Task: estimate the EV93 result for MgAu2Sn (P4/mmm, no. 123).
Answer: electronic density of states near the Fermi level (within about 0.4 eV) 0.330 states/eV per atom

Task: estimate the DD-PBE0 result for Ba incorporated on the Y sublattice in orthorhombic LaYO3 (1/8 substitution).
Answer: computed largest gap near EF 3.686 eV, computed E_gap (HOMO-LUMO) 2.581 eV, net spin magnetization integrated over the cell 1 μB and largest on-site spin moment 0.500 μB

Q: What does PET-OMat-S (machine-learned potential) give for AgCuAu2Sn2 (Cmme, no. 67)?
A: The V/N is 19.9 Å³ per atom.

Q: What does DFT (r2SCAN) give for Se incorporated on the S sublattice (site 2 of 4) in SnPtS4 (P3m1, no. 156) (1/16 substitution)?
A: The computed largest gap near EF is 0.912 eV and the computed E_gap (HOMO-LUMO) is 0.912 eV.

Q: What does MACE-MPA-0 (machine-learned potential) give for the (0001) surface of Rh2Cu2Zn3 (R-3m) (6.0 Å film)?
A: The surface formation energy is 1.31 J/m².

Task: estimate the DFT (LDA) result for Mn2PAs (010) (Pmn2_1, no. 31) (thickness t = 10.6 Å).
Answer: magnetic moment 1.04 μB/atom

Q: What does DFT (PBEsol) give for W incorporated on the Ga sublattice in cubic GaSb (1/16 substitution) (remark: doubtful: a missing or small moment may come from starting with too little spin, or none)?
A: The net spin magnetization integrated over the cell is 1.033 μB and the largest on-site spin moment is 0.586 μB.

Q: What does DFT (PBEsol) give for Zn incorporated on the Ge sublattice (site 1 of 2) in SrLaRu2Ge2 (P4mm, no. 99) (1/8 substitution)?
A: The substitution energy is 1.56 eV.

Task: estimate the DFT (r2SCAN) result for ScGaAl2O6 (P-3m1).
Answer: a-axis lattice constant 3.140 angstrom, unit cell dimension c 11.66 angstrom, theoretical density 4.413 g cm⁻³, mean nearest-neighbor separation 1.901 angstrom and minimum nearest-neighbour distance 1.813 angstrom

Q: What does DFT (PBEsol) give for AgTl3Te2 (P2_1/c, no. 14)?
A: The formation energy per atom is -0.21 eV atom⁻¹.
As measured, AgTl3Te2 (P21/c) has a formation enthalpy of -149.1 kJ/mol, or -0.2576 eV/atom (298 K, EMF).

Q: What does PET-OMAD-S (machine-learned potential) give for a neutral H interstitial in Pd9Cu2Zn (P4/mmm) (48-atom cell, from the pure elements)?
A: The defect formation energy is -0.35 eV.

Q: What does hybrid DFT (HSE06) give for Y2Pt6P (0001) (R-3m, no. 166) (thickness t = 5.7 Å) (remark: doubtful)?
A: The electronic density of states near the Fermi level (within about 0.2 eV) is 0.265 states/eV per atom.

Q: What does r2SCAN+SOC give for LaRhCuZn (11-20) (R3m, no. 160) (thickness t = 8.5 Å)?
A: The workfunction is 3.47 eV.

Task: estimate the HISS+SOC result for the (100) surface of CsHO (Pnma) (4.4 Å film) (remark: doubtful: it includes the strain energy of another functional's geometry).
Answer: surface formation energy 0.14 J/m²

Task: estimate the DFT (LDA) result for a 2D form of WMoSe2Te2 (C2/m, no. 12) (1-layer slab).
Answer: computed energy gap 1.37 eV

Task: estimate the hybrid DFT (HSE06) result for a neutral Au-on-Ni antisite defect in Mg4NiAu2 (R-3m, no. 166) (28-atom host supercell).
Answer: electronic density of states near the Fermi level (within about 0.4 eV) 0.280 states/eV per atom

Q: What does DFT (PBEsol) give for GaAlP2 (Cm, no. 8)?
A: The V/N is 20.3 Å³ per atom.

Task: estimate the DFT (r2SCAN) result for Cd substituting for Al in Nb4AlC2 (Cmcm) (1 in 4).
Answer: electronic density of states near the Fermi level (within about 0.4 eV) 0.413 states/eV per atom

Task: estimate the DFT (LDA) result for Ta3Mo3C4N2 (P2, no. 3) (remark: doubtful: it includes the strain energy of another functional's geometry).
Answer: formation energy per atom -0.75 eV atom⁻¹

Task: estimate the HISS result for rock-salt HgTe (Fm-3m).
Answer: computed energy gap 0.00 eV
Experiment gives HgTe (F-43m) a band gap of 0.0 eV (300 K).

Q: What does DFT (PBEsol) give for a neutral Sb interstitial in Ga3Al5Sb8 (R3m) (48-atom cell)?
A: The computed E_gap (HOMO-LUMO) is 0.000 eV.

Task: estimate the DFT (PBEsol) result for MgHgS2 (R-3m, no. 166).
Answer: min. optical phonon freq. at Γ (imag. as negative) 81.24 1/cm

Task: estimate the DFT (PBEsol) result for AgSn2Bi (001) (Cmcm, no. 63) (thickness t = 17.1 Å).
Answer: surface formation energy 0.59 J/m²

Q: What does DFT (PBEsol) give for Hg3Zn2Te5 (100) (Imm2, no. 44) (thickness t = 8.9 Å)?
A: The computed energy gap is 0.98 eV.